r2SCAN meta-GGA gives ScMoB4 in Immm a formation enthalpy of -0.7 eV atom⁻¹.
r²SCAN+rVV10 predicts that monoclinic ICl in #14 has a volume per atom of 33 Å³/atom. In experiments on it, the volume is 35.72 Å³/atom (diffraction).
r²SCAN+rVV10 predicts that monoclinic (NH4)2HPO3·H2O in #14 has a 2p orbital population per N atom (occupied states) of 4.3, a DOS-weighted average of E − E_VBM over occupied N 2p states of -6.47 eV, a 1s orbital population per H atom (occupied states) of 0.5, a DOS-weighted average of E − E_VBM over occupied H 1s states of -6.30 eV, a 3p orbital population per P atom (occupied states) of 1.5 and a DOS-weighted average of E − E_VBM over occupied P 3p states of -4.66 eV.
r²SCAN+rVV10 shifted to the HSE06 gap gives rhombohedral Ag3BiTe3 in #148 a computed absorption edge offset above E_g of 0.14 eV, an absorption threshold for vertical transitions at α = 10 μm⁻¹ of 1.53 eV, a direct optical absorption coefficient α at λ = 589 nm of 66 per μm and an ideal solar cell efficiency η (thickness L = 0.5 μm, direct absorption) of 29.1 %.